First-principles data

Within r²SCAN, v_Ge (q = 0) in CuGeAsTe [R3m, rhombohedral] is found to have a vacancy-induced change in total magnetic moment of 0.00 μB.

Within r²SCAN, a B2 RuGa(110) slab is found to have a surface energy of 1.88 J m⁻².

Within r²SCAN, a CsAsSe2(11-2) slab [P2_1/c, monoclinic] is found to have a surface energy of 0.19 J m⁻².

Within r²SCAN, Mg7Sc16CrO32 [P-43m, cubic] is found to have a cell volume per atom of 12.0 Å³ per atom.

Sc3Ti4N8 [C2/m] was studied in r²SCAN, where its shear modulus μ equals 177 GPa and its Young's modulus (Y) equals 423 GPa.

Within r2SCAN+U, perovskite LuGaO3 [Pnma, orthorhombic] is found to have a net magnetization of 0.00 μB/atom.

Within r2SCAN+rVV10, against HSE06's band edges, Ga_i in Zn2Sn2SbP3 [C2, monoclinic] is found to have a donor level below the CBM of 0.09 eV, an acceptor ionization energy of 0.97 eV and a min(E_T − E_V, E_C − E_T) for the deepest defect level of 0.09 eV.

The (111) surface of LiZrGe [P4/nmm] was studied in r²SCAN, where its surface energy equals 1.15 J m⁻².

Within HSE06, Ba2GeN [P2_1/c, monoclinic] is found to have a computed min. direct gap of 0.68 eV and a bandgap calculated with spin–orbit coupling (SOC) of 0.59 eV.

Zr2Ru [Fd-3m, cubic] was studied in r²SCAN, where its area-weighted mean surface energy from the Wulff construction equals 1.85 J m⁻², its flatness of the minimum-surface-energy crystal shape equals 1, its equilibrium crystal shape (ECS) elongation equals 1, its sphericity (Wulff construction) equals 0.99 and its nanoparticle formation energy (size 5 nm) equals -0.088 eV/atom.

a Cd2SnGeP4(001) slab [I-4, tetragonal] was studied in r²SCAN, where its surface energy equals 0.78 J m⁻².

BiTiNbO6 [Pna2_1, orthorhombic] was studied in r2SCAN+U, where its net magnetization equals 0.00 μB/atom.

Within r2SCAN+rVV10, Te17Se12 [P1, triclinic] is found to have a cell volume per atom of 30.8 Å³ per atom.

Within r²SCAN, Er2FeOs3 [P6_3/mmc, hexagonal] (remark: 4f moments left out) is found to have a net magnetization of 0.37 μB/atom.

an Y7IrV8O32(102) slab [I-4, tetragonal] was studied in r²SCAN (remark: perhaps lowered by a distortion), where its surface energy equals 0.86 J m⁻².

Within r2SCAN, against HSE06's band edges, Ta_Ag in Ag2GeSeS2 [Cmc2_1, orthorhombic] is found to have a donor level below the CBM of 0.64 eV, an acceptor ionization energy of 1.40 eV and a min(E_T − E_V, E_C − E_T) for the deepest defect level of 0.73 eV.

Within r2SCAN+rVV10, ordered TlTe0.5S1.5 [Pnma, orthorhombic] is found to have a formation energy from the elements of -0.28 eV/atom.

Within HSE06, Na2Zn2O3 [P4_32_12, tetragonal] is found to have a cell volume per atom of 12.8 Å³ per atom. Experiment gives Na2Zn2O3 (P21/c) a volume of 12.91 Å³/atom (diffraction).

A neutral O vacancy in Sn2O3 [R-3] (O-rich) was studied in HSE06, where its defect formation energy equals 4.19 eV.

Within r²SCAN, N_i in Ti4Ni2P3 [Amm2, orthorhombic] is found to have a single-atom nitrogen binding energy in the host of 0.23 eV, a relaxation volume of one N interstitial of 5.7 Å³ and a change in total magnetic moment of the cell on adding one N atom of 0.00 μB.

La4ZrN4 [P-3m1, trigonal] (non-spin-polarized) was studied in r²SCAN, where its cell volume per atom equals 18.9 Å³ per atom.

A silver substitutional on beryllium in MgBeSn₂P₄ [#82] was studied in the study of a defect (r2SCAN, against HSE06's band edges), where its defect formation energy E_f (E_F at midgap, most favorable chemical potentials) equals 0.81 eV and its defect formation energy at mid-gap on the lowest-energy site under the most favorable growth conditions equals 0.81 eV.

rhombohedral LaOF [R-3m] was studied in r²SCAN, where its computed min. direct gap equals 4.67 eV.

a Pb3SnTe4(001) slab [P4/mmm, tetragonal] was studied in r2SCAN+rVV10, where its semilocal ionization energy equals 4.31 eV and its electron affinity χ from a semilocal functional equals 3.80 eV.